formula & symmetry & system & functional & result & experimental value \\
\hline
IrSe2 & P-3m1, trigonal & - & r2SCAN & volume 20.4 Å^3/atom & IrSe2 (Pnma): volume = 19.35 Å³/atom (diffraction) \\
Co2P2ReW & Pmn2_1, orthorhombic & (120) surface & r2SCAN & workfunction 4.66 eV & - \\
C3Ga2Mo4 & P-6m2, hexagonal & (0001) surface & r2SCAN & workfunction 4.18 eV & - \\
AsBa4KO2RbSb & Pmma, orthorhombic & - & r2SCAN+rVV10 & volume 29.9 Å^3/atom & - \\
N4Nd2TaTb & C2/c, monoclinic & - & PBEsol & volume 14.0 Å^3/atom & - \\
NaLa2Pd3 & Cmcm & - & r2SCAN & volume 24.8 Å^3/atom & - \\
Pr5In2As4 & I4/mmm & (001) surface & r2SCAN & non-dissociative H2 adsorption energy with the r2SCAN functional -0.15 eV & - \\
NaZr2S3 & P-3m1 & - & r2SCAN & formation energy per atom -1.75 eV/atom & - \\